| Formula | Space group | Case | Method | Remark | Result | measured |
|---|---|---|---|---|---|---|
| C8Co2CuTi8 | Cmme | - | r²SCAN | - | density 5.52 g/cm³; energy above competing phases 62 meV/atom; cohesive energy 6.64 eV/atom; states at Fermi level 0.21 per eV per atom | - |
| FeN | P42/mmc | - | r²SCAN | - | bulk modulus 185 GPa | FeN (P63/mmc): bulk modulus 185 GPa (single crystal, single-crystal synchrotron XRD in a diamond anvil cell) |
| BeMgTe4Zn2 | I-4 | light: 450, lifetime: 1, gap: HSE06, bands: semilocal | HSE06, with r2SCAN's spin-orbit correction | - | theoretical band gap in the cell 2.51 eV | - |
| GaGe4NbRb12S18 | Cm | - | r2SCAN+rVV10 | - | volume 30.4 Å³/atom | - |
| CuLa2O5Y | C2/m | - | r²SCAN | - | formation energy -3.13 eV/atom | - |
| O5Ta4 | Cmmm | - | the learned potential PET-MAD, at its own relaxed structure and not DFT's | - | volume in a learned potential, at its own relaxed structure 12.22 Å³ per atom; formation energy in a learned potential, at its own relaxed structures -2.354 eV per atom; energy above rivals in a learned potential, at its own relaxed structures 60 meV per atom | - |
| N4Nb3 | C2/m | - | r²SCAN | - | density 6.81 g/cm³; energy above competing phases 71 meV/atom; cohesive energy 6.64 eV/atom; states at Fermi level 0.39 per eV per atom | - |
| HoMnPS | P4/nmm | - | r2SCAN+rVV10 | - | density 5.91 g/cm³; energy above competing phases 161 meV/atom; states at Fermi level 0.13 per eV per atom | - |
| FIn | P4/nmm | - | r²SCAN | - | net magnetic moment 0.00 μB/atom | - |
| Mg3N2 | P63/mmc | - | the learned potential PET-MAD, at its own relaxed structure and not DFT's | - | volume in a learned potential, at its own relaxed structure 12.42 Å³ per atom; formation energy in a learned potential, at its own relaxed structures -0.854 eV per atom; energy above rivals in a learned potential, at its own relaxed structures 69 meV per atom | Mg3N2 (Ia-3): formation enthalpy -461.2 kJ/mol (298 K) |
| GeInSi | Cmcm | - | r²SCAN | - | volume 23.1 Å³/atom | - |
| P2S6Sn | R3 | - | G0W0 with the Bethe-Salpeter equation (from r2SCAN) | estimated for the indirect exciton, with the direct one at 2.43 eV | theoretical optical gap by G0W0 and the Bethe-Salpeter equation 2.14 eV | band gap 2.3 eV (layered rhombohedral R3, single crystal, UV-Vis-NIR transmission) |
| Co4Ga5Mn3 | P2/m | - | r²SCAN | - | largest atomic moment 3.37 μB; magnetisation 1.14 T; size of the spin polarisation at Fermi level 14 %; lead of parallel spins over the best other order 8 meV per magnetic atom | - |
| FePd(2 1 3) | I41/amd | - | r²SCAN | - | surface energy 1.77 J/m2 | - |
| La2Zn2BN3 | Imm2 | - | r²SCAN | - | formation energy -1.10 eV/atom | - |
| CuLaRhZn | Pmma | - | r2SCAN+rVV10 | - | net magnetic moment 0.00 μB/atom | - |
| Mo2N3W | P4/mmm | - | r²SCAN | - | net magnetic moment 0.00 μB/atom | - |
| AlCu | P213 | - | PBEsol | - | formation energy -0.16 eV/atom | AlCu (C2/m): formation enthalpy -0.212 eV/atom (298 K) |
| TaV2C2 | Fddd | - | r²SCAN | - | volume 11.2 Å³/atom | - |
| AgGeRu2 | P-1 | - | r²SCAN | - | theoretical band gap 0.00 eV | - |
| CrF7V | P-1 | - | r2SCAN+U+rVV10 | - | theoretical least direct gap 1.85 eV | - |
| Ca2FeNbO6 | P1 | - | r²SCAN | - | formation energy -2.85 eV/atom | - |
| C4F12P2 | P-1 | - | r2SCAN+rVV10 | - | density 2.42 g/cm³; energy above competing phases 632 meV/atom; cohesive energy 4.23 eV/atom | - |
| Cu2GaLa3O9 | P-3c1 | - | r2SCAN+U | - | net magnetic moment 0.00 μB/atom | - |